At the rVV10 level, C15 YFe2 [Fd-3m, #227] shows a heat of formation of -0.1 eV atom⁻¹.
According to BEEF-vdW, diopside (CaMgSi2O6) has a mean atomic volume of 11 Å3/atom. Experimentally, it has a volume of 10.93 Å³/atom (10 K, diffraction).
At the vdW-DF-cx level, PtS [P42/mmc] shows a mean atomic volume of 18 Å3/atom. When PtS (P42/mmc) is measured, the volume is 18.36 Å³/atom (diffraction).
At the MACE-MPA-0 (a learned potential that was trained on PBE), at its own relaxed structure and not DFT's level, TiCl4 [P2_1/c, #14] shows a heat of formation of -1.6 eV atom⁻¹.
At the r2SCAN0 level, full-Heusler Ni2HfSn [Fm-3m] shows an a-axis length of 6.197 angstrom. In experiments on Ni2HfSn (Fm-3m), a = 6.237 Å (AlCu2Mn type, powder).
At the HSE06 level, La3CuO2S3 [Pnma] shows a calculated energy gap of 1.9 eV.
At the revPBE level, CeIn3 [Pm-3m, #221] shows a mean atomic volume of 27 Å3/atom. As measured, it has a volume of 25.80 Å³/atom (diffraction).
According to HSE06 with spin-orbit coupling, La2ZrS5 [Pnma, #62] (single point on the r2SCAN geometry) has a calculated minimum direct energy gap of 1.85 eV.